According to DFT-PBEsol, AlGaV2Se8 [C2, no. 5] ((001) in-plane biaxial strain of +1.5%) has a V/N of 25.7 Å³/atom.

At the PBEsol+SOC level, InAl3P2As2 [Pmm2] (at 1.5 GPa) shows a calculated lowest direct bandgap of 1.214 eV.

According to PET-OMat-S (machine-learned potential), CdHgSeTe [Pmm2, no. 25] has a bulk elastic modulus of 38 GPa.

At the DFT-PBE level, CsCu2Br3 [Cmcm] (-1.2% biaxial strain in the (001) plane) shows a calculated band gap Eg of 1.70 eV. Experimentally, unstrained CsCu2Br3 (Cmcm) has an optical gap of 3.89 eV (powder, photoluminescence excitation peak at room temperature).

At the DFT-PBEsol level, a 2D slab of Fe2AsCl (remark: doubtful) shows a WF of 5.25 eV.

At the DFT-PBE level, HfTaNb2N4 [Pmm2, no. 25] ((001) in-plane biaxial strain of -0.5%) shows a near-Fermi-level density of states (DOS, window half-width ≈ 0.2 eV) of 0.332 states/eV per atom.

At the DFT-HSE06 level, Li2BiNbO6 [R-3, no. 148] (at the lattice parameters of Li2TaNbO6) shows a calculated lowest direct bandgap of 3.448 eV.

At the DFT (LDA) level, NiSi [Pmmn, no. 59] (remark: without LO-TO splitting) shows an ω_max(Γ) of 430 cm⁻¹. As measured, NiSi (Pnma) has a highest zone-centre phonon of 398 cm⁻¹ (film, Raman scattering at room temperature).

At the DFT-PBEsol level, K2AgInF6 [Fm-3m, no. 225] shows a V/N of 17.3 Å³/atom.

According to rev-vdW-DF2, ZrHf2N4 [R3m, no. 160] has a hole effective mass mh* harmonically averaged over directions of 0.632 m_e.

According to revPBE, ZrSi2O6 [C2, no. 5] has a calculated lowest direct bandgap of 5.513 eV.

According to DFT-r2SCAN, Mn2Sb2Te5 [P-3m1, no. 164] (shear strain of +1.5% between the [1-100] and [0001] directions) has a net spin moment of 1.11 Bohr magnetons per atom.

According to DFT-r2SCAN, SbVP2Br2 [P-6m2, no. 187] has a near-Fermi-level density of states (DOS, window half-width ≈ 0.2 eV) of 0.491 states/eV per atom.

At the PBE+D4 level, GaP [P63mc, no. 186] (at the lattice parameters of InP) (remark: doubtful) shows an elastic constant C44 of 29.81 GPa, a Hill-averaged Poisson ratio of -0.059, a polycrystalline longitudinal sound velocity of 4.120 km s⁻¹, an aggregate shear-wave velocity VS of 2.993 km s⁻¹ and a θD from the mean sound velocity of 325.7 K. In experiments on unstrained GaP (F-43m), the Poisson's ratio is 0.244 (isotropic average of measured elastic constants), the longitudinal speed of sound is 6.32 km/s (298 K) and the transverse speed of sound is 3.75 km/s. In experiments on unstrained GaP (cubic, F-43m), the Debye temperature is 460 K.

According to DFT-r2SCAN, a 2D slab of FeTe (at the lattice parameters of FeSe) has a maximum site-projected spin moment of 2.666 μ_B.

At the r2SCAN+rVV10 level, NiPS3 [C2/m, no. 12] shows a maximum site-projected spin moment of 1.329 μ_B. In experiments on it, the ordered moment is 1.05 μB (monoclinic layered honeycomb, for Ni, quoted from earlier experiment).

At the DFT-PBE level, Ta3SiGe4 [P-43m, no. 215] shows a ΔHf of 0.87 eV per atom.

At the PET-OMat-S (machine-learned potential) level, ordered In0.5Ga0.5N [P3m1, no. 156] (ε_biax = +2% in the (0001) plane, all other strains zero) shows an E(ε) − E(0) of 10.77 meV atom⁻¹ and a ⟨σ∥⟩ (tension positive) of 5.841 GPa.

According to DFT-PBE, ScTaO4 [Pnc2, no. 30] has a calculated band gap Eg of 3.58 eV.

At the PBE+U level, Na6Li2CrO6 [R-3] shows a ΔHf of -1.59 eV per atom.

According to DFT-PBEsol, HfNbO4 [R-3m, no. 166] (at the lattice parameters of HfTiO4) has a near-Fermi-level density of states (DOS, window half-width ≈ 0.2 eV) of 0.947 states/eV per atom.

At the vdW-DF-cx level, ordered Cd0.5Zn0.5Se [R3m, no. 160] (ε_biax = +2% in the (0001) plane, all other strains zero) shows an E(ε) − E(0) of 8.270 meV atom⁻¹ and a ⟨σ∥⟩ (tension positive) of 2.443 GPa.

At the DFT-PBE level, WZr4C5 [R-3m] shows a V/N of 12.4 Å³/atom.

At the WC level, AlBP2 [P3m1, no. 156] (remark: doubtful: it includes the strain energy of another functional's geometry) shows a ΔHf of -0.22 eV per atom.